Simulation summary

MgGeO<sub>3</sub> [R-3, rhombohedral], at the lattice parameters of MgTiO<sub>3</sub>; PBE; calculated electronic band gap: 3.23 eV; vs lab value: unstrained MgGeO3 (Pbca): optical gap = 5.68 eV (polycrystal, 295 K, diffuse reflectance)
Ga<sub>5</sub>AlN<sub>6</sub> [R3, rhombohedral]; HSE06@PBE; calculated electronic band gap: 3.56 eV
TiSn3S3Se5 [P3m1], +1% biaxial strain in the (0001) plane, other dimensions held; vdW-DF-cx; calculated electronic band gap: 0.24 eV
Ag2Cu2TeO6 [C2/m]; PBE0 (remark: doubtful: the step to a band edge, which was taken from another method's bands, may not hold here); calculated electronic band gap: 2.80 eV
Zn4Se2STe [Pm], -1.5% biaxial strain in the (010) plane; HSE06@PBE; calculated electronic band gap: 1.89 eV
MnCdC2O6 [R-3], on the lattice of MnFeC2O6; HSE03; calculated electronic band gap: 3.73 eV
NaBiCl4, sheet, +1% biaxial strain in its plane; LAK; calculated electronic band gap: 3.39 eV
RuAl<sub>5</sub>Cu [P-6m2, hexagonal]; r²SCAN; calculated electronic band gap: 0.00 eV